First-principles data

Q: What does r2SCAN+U give for Co3O4 (Fd-3m)?
A: The unit-cell edge length a is 8.084 angstrom.
In the lab, Co3O4 (Fd-3m) shows a = 8.089 Å (powder X-ray diffraction).

Task: estimate the LAK result for chalcopyrite ZnSiP2 (I-42d).
Answer: unit-cell edge length a 5.436 angstrom and c 10.530 angstrom
Experimentally, ZnSiP2 (I-42d) has a = 5.4, c = 10.44 Å.

Task: estimate the PBEsol result for Hg3AsS4Br (P63mc).
Answer: unit-cell edge length a 7.441 angstrom and c 9.304 angstrom
As measured, Hg3AsS4Br (P63mc) has a = 7.437, c = 9.347 Å (single crystal, 293 K, single-crystal X-ray diffraction).

Q: What does vdW-DF2 give for D024 TiPd3 (P63/mmc)?
A: The unit-cell edge length a is 5.711 angstrom and the c is 9.321 angstrom.
Experiment gives it a = 5.48 Å (hexagonal).

Q: What does r2SCAN give for La3Ni (Pnma)?
A: The unit-cell edge length a is 7.104 angstrom, the b-axis length is 10.273 angstrom and the c is 6.686 angstrom.

Task: estimate the vdW-DF2 result for V2AlC MAX phase (P6_3/mmc).
Answer: unit-cell edge length a 2.955 angstrom and c 13.246 angstrom
In experiments on it, a = 2.914, c = 13.141 Å (polycrystal, powder X-ray diffraction).

Q: What does revTPSS give for ZnWO4 (P2/c)?
A: The unit-cell edge length a is 4.702 angstrom, the b-axis length is 5.730 angstrom, the c is 4.930 angstrom and the lattice parameter β is 90.57 °.
In experiments on ZnWO4 (P2/c), a = 4.698, b = 5.722, c = 4.928 Å (powder XRD, on the paper's own axes).

Q: What does HSEsol give for LaTi2Al20 (Fd-3m)?
A: The unit-cell edge length a is 14.608 angstrom.
As measured, it has a = 14.771 Å (298 K, diffraction).

Task: estimate the vdW-DF-cx result for W10O29 (P2/m).
Answer: unit-cell edge length a 12.095 angstrom, b-axis length 3.791 angstrom, c 23.704 angstrom and lattice parameter β 94.46 °
As measured, it has a = 12.08, b = 3.782, c = 23.62 Å (polycrystal, powder X-ray diffraction, on the paper's own axes).

Q: What does revTPSS give for distorted rutile MoO2?
A: The unit-cell edge length a is 5.559 angstrom, the b-axis length is 4.890 angstrom, the c is 5.649 angstrom and the lattice parameter β is 120.43 °.
Experiment gives it a = 5.618, b = 4.867, c = 5.637 Å (monoclinic, powder XRD, on the paper's own axes).

Q: What does PBEsol give for tetragonal Mn2B (I4/mcm)?
A: The unit-cell edge length a is 5.013 angstrom and the c is 4.073 angstrom.
Experimentally, Mn2B (I4/mcm) has a = 5.149, c = 4.209 Å (tetragonal).

Task: estimate the r2SCAN result for MnSO4 (Cmcm).
Answer: unit-cell edge length a 5.282 angstrom, b-axis length 8.063 angstrom and c 6.802 angstrom
Experiment gives MnSO4 (Cmcm) a = 5.267, b = 8.046, c = 6.848 Å (diffraction, on the paper's own axes).

Q: What does vdW-DF2 give for Ti2GaN (P63/mmc)?
A: The unit-cell edge length a is 3.083 angstrom and the c is 13.500 angstrom.
Measurements on Ti2GaN (P63/mmc) find a = 3.004 Å (hexagonal).

Q: What does RPBE give for Tl2Hg3Se4 (C2/c) (remark: it relaxed far from the starting structure)?
A: The unit-cell edge length a is 13.921 angstrom, the b-axis length is 6.932 angstrom, the c is 18.029 angstrom and the lattice parameter β is 112.55 °.

Q: What does vdW-DF-cx give for YbFe2O4 (R-3m)?
A: The unit-cell edge length a is 3.455 angstrom and the c is 24.756 angstrom.
Experimentally, it has a = 3.44, c = 25.2 Å (298 K, powder x-ray diffraction).

Q: What does r2SCANh give for Cs2AgInCl6 double perovskite (Fm-3m)?
A: The unit-cell edge length a is 10.512 angstrom.
Experiment gives it a = 10.481 Å (cubic double perovskite (elpasolite), powder XRD).

Q: What does optB88-vdW give for bixbyite-type Tm2S3?
A: The unit-cell edge length a is 12.506 angstrom.
When it is measured, a = 12.489 Å (diffraction).

Q: What does vdW-DF-cx give for Ba3Zr2S7 (P42/mnm)?
A: The unit-cell edge length a is 7.063 angstrom and the c is 25.146 angstrom.
When Ba3Zr2S7 (P42/mnm) is measured, a = 7.071, c = 25.418 Å (n=2 Ruddlesden-Popper, tetragonal, single crystal, 100 K, single-crystal X-ray diffraction).

Q: What does BLYP give for LuAu2 (I4/mmm)?
A: The unit-cell edge length a is 3.779 angstrom and the c is 9.088 angstrom.
In experiments on it, a = 3.623, c = 8.875 Å (MoSi2 type).

Task: estimate the SCAN result for cotunnite-type PbBr2 (Pnma).
Answer: unit-cell edge length a 8.114 angstrom, b-axis length 4.713 angstrom and c 9.746 angstrom
In the lab, it shows a = 8.059, b = 4.732, c = 9.54 Å (diffraction, on the paper's own axes).

Task: estimate the r2SCAN+D4 result for CeMoO4Cl (Pc).
Answer: unit-cell edge length a 9.536 angstrom, b-axis length 5.806 angstrom, c 7.879 angstrom and lattice parameter β 90.04 °

Task: estimate the r2SCAN-L result for alpha-MoSi2 (I4/mmm).
Answer: unit-cell edge length a 3.211 angstrom and c 7.829 angstrom
In experiments on it, a = 3.206, c = 7.848 Å (tetragonal).

Q: What does B3LYP give for ZrIr (Pm-3m)?
A: The unit-cell edge length a is 3.326 angstrom.
Experiment gives it a = 3.318 Å (diffraction).

Task: estimate the HSE06+D3 result for orthorhombic ZnAs.
Answer: unit-cell edge length a 5.574 angstrom, b-axis length 7.188 angstrom and c 7.461 angstrom
In experiments on it, a = 5.677, b = 7.28, c = 7.559 Å (X-ray diffraction, on the paper's own axes).